Computed values

TiMo2TaSe8 (space group Pmm2) by rVV10 => volume 22.0 Å³ per atom
Ni₂InSn (space group Fm3̄m), under biaxial strain of +2% in the (001) plane by DFT (PBE) => density 9.052 g/cm³, mean distance to the nearest neighbour 2.756 Å, shortest distance from In to its first shell of neighbours 2.756 Å, longest distance from In to its first shell of neighbours 2.756 Å, strain normal to the (001) plane -2.497 %
CdZn2S3 (space group I-4m2), -1% biaxial strain in the (001) plane by DFT (PBE) => strain normal to the (001) plane 1.196 %
1T-SnSe2 (space group P-3m1), +1% uniaxial strain along [11-20] by rSCAN => theoretical smallest direct gap 1.086 eV [measured: unstrained SnSe2 (P-3m1): smallest direct gap 1.62 eV (optical measurement)]
ordered In₀.₅Ga₀.₅N (space group Ima2) by PET-MAD-S 1.6 (machine-learned potential) => formation energy -0.33 eV per atom
Pb₃ZrTi₂O₉ (space group P4mm) by DFT (PBEsol) => lattice constant a 3.953 Å, lattice constant c 12.59 Å, density 8.036 g/cm³, mean distance to the nearest neighbour 2.044 Å, shortest distance from Pb to its first shell of neighbours 2.492 Å, longest distance from Pb to its first shell of neighbours 2.828 Å
Ba₂CrNiO₆ (space group P4/mmm) by DFT (PBEsol) => density of states within about 0.2 eV of the Fermi level 0.626 states/eV per atom, spin polarisation near the Fermi level -18.65 %, largest spin moment on one atom 0.829 μB
Hg2SeTe (space group P3m1), +1% uniaxial strain along [11-20] by Stillinger-Weber (force field) => energy relative to the unstrained cell 0.434 meV/atom, uniaxial stress, positive in tension 0.474 GPa